DFT results

Q: What does HSE06 hybrid DFT give for chromium trioxide (No. 62)?
A: The calculated band gap is 3.39 eV.
Measurements on CrO3 (Ama2) find an optical gap of 2.0 eV (crystalline).

Q: What does HSE06 hybrid DFT give for thallium tantalum telluride (Tl3TaTe4) (No. 217)?
A: The calculated band gap is 1.94 eV.

Task: estimate the HSE06 hybrid DFT result for lead indium sulfide (Pb3In2S6) (No. 12).
Answer: calculated band gap 0.99 eV

Task: estimate the r2SCAN+U result for iron chromium oxide (FeCrO3) (No. 161).
Answer: calculated band gap 2.21 eV
Experimentally, FeCrO3 (alloy, R-3c) has a band gap of 1.67 eV (diffuse reflectance at room temperature).

Q: What does r2SCAN meta-GGA give for Fe2CoRh intermetallic (No. 225)?
A: The calculated band gap is 0.00 eV.

Task: estimate the HSE06 hybrid DFT result for CuAuAsP3 (P-1).
Answer: calculated band gap 0.56 eV

Q: What does HSE06 hybrid DFT give for silicon disulfide (No. 115)?
A: The calculated band gap is 2.62 eV.

Q: What does r2SCAN+U give for sodium cobalt oxide (No. 33)?
A: The calculated band gap is 1.63 eV.

Task: estimate the HSE06 hybrid DFT result for TlGe2BO6 (I41/a).
Answer: calculated band gap 5.56 eV

Task: estimate the HSE06 hybrid DFT result for beryllium aluminum oxide (BeAl10O16) (No. 160).
Answer: calculated band gap 6.40 eV

Task: estimate the r2SCAN meta-GGA result for NaCoMnGeO6 (No. 149).
Answer: calculated band gap 1.96 eV

Q: What does HSE06 hybrid DFT give for potassium aluminum oxide (K8Al2O7) (No. 14)?
A: The calculated band gap is 3.78 eV.

Q: What does HSE06 hybrid DFT give for Ge2ON2 (Cmc21)?
A: The calculated band gap is 4.45 eV.

Q: What does r2SCAN+rVV10 give for oxygen difluoride (No. 44)?
A: The calculated band gap is 2.87 eV.

Q: What does HSE06 hybrid DFT give for magnesium dititanate (No. 36)?
A: The calculated band gap is 4.49 eV.
Experimentally, MgTi2O5 (Cmcm) has a band gap of 3.6 eV (298 K).

Task: estimate the r2SCAN meta-GGA result for scandium indium oxide (Sc4In2O9) (No. 165).
Answer: calculated band gap 4.44 eV

Q: What does QSGW give for B3O2F5 (No. 4)?
A: The calculated band gap is 15.21 eV.

Q: What does r2SCAN meta-GGA give for Ca2AlSbO6 (No. 14)?
A: The calculated band gap is 4.13 eV.

Task: estimate the DD-r2SCANH result for Be2Si2C3 (No. 137).
Answer: calculated band gap 1.95 eV

Q: What does r2SCAN+rVV10 give for vanadium pentoxide (No. 5)?
A: The calculated band gap is 1.42 eV.
Experiment gives V2O5 (orthorhombic alpha-V2O5, Pmmn) an optical gap of 2.47 eV (powder, UV-Vis absorption).

Task: estimate the r2SCAN+rVV10 result for PbFCl-type neodymium oxychloride (remark: 4f levels left out).
Answer: calculated band gap 5.06 eV
When NdOCl (P4/nmm) is measured, the band gap is 4.57 eV (nanostructure).

Task: estimate the r2SCANh result for BaLaGaTiO6 (No. 216).
Answer: calculated band gap 4.43 eV

Q: What does r2SCANh give for chalcopyrite silver gallium sulfide?
A: The calculated band gap is 2.26 eV.
Measurements on it find a band gap of 2.65 eV.

Task: estimate the r2SCAN meta-GGA result for RbBaSnNbO6 (No. 129).
Answer: calculated band gap 3.65 eV